crystal; space group; system; expt.; theory; average volume per atom [Å^3/atom]
Pd₂Si (palladium silicide); P-62m; -1% biaxial strain parallel to (0001); unstrained Pd2Si (P-62m): volume = 13.94 Å³/atom (diffraction); DFT (LDA); 13.5
Se₃TeW₂; Imm2; -; -; PET-MAD-S 1.6+D3(BJ) (machine-learned potential); 22.0
C₂SiZr; P6₃mc; -; -; DFT-PBEsol; 13.2
LaY3Pt4Bi4; Cm; +1.2% biaxial strain in the (001) plane; -; PET-OMAD-S (machine-learned potential); 25.5
AlCNb₂ MAX phase; P6₃/mmc; -; -; DFT-r2SCAN; 14.6
AgCu₂Sn; P-6m2; -1.6% biaxial strain parallel to (0001); -; DFT (LDA); 16.6
Bi5SbSe2Te7; P3m1; +1% biaxial strain in the (0001) plane; -; GFN1-xTB (tight binding); 29.2
C₃Ge₅Si₈; Pm; at 8 gigapascals; -; PET-OMat-S (machine-learned potential); 16.2
LaF₃ (lanthanum trifluoride); P-3m1; at 12 gigapascals; LaF3 (P-3c1) at ambient pressure: volume = 13.69 Å³/atom (diffraction); AM05; 15.4
m-B₃Ni₄; -; -; volume = 8.52 Å³/atom (diffraction); CHGNet 0.3.0 (machine-learned potential); 8.5
AsCaHgI; Pmm2; -; -; DFT-PBEsol; 38.5
fluorite-type magnesium hydride; -; -; MgH2 (P42/mnm): volume = 10.27 Å³/atom (diffraction); DFT-PBEsol; 8.8
CGeNbSn; Pmm2; -; -; DFT-PBEsol; 19.3
Li5TiNAs2; P4/mmm; -; -; MACE-MPA-0 (machine-learned potential); 13.9
2H-tungsten diselenide; P6₃/mmc; -; volume = 20.26 Å³/atom (diffraction); GFN1-xTB (tight binding); 18.9
Cd6SeSTe4; P3; +2.4% uniaxial strain along [1-100]; -; Stillinger-Weber (force field); 31.5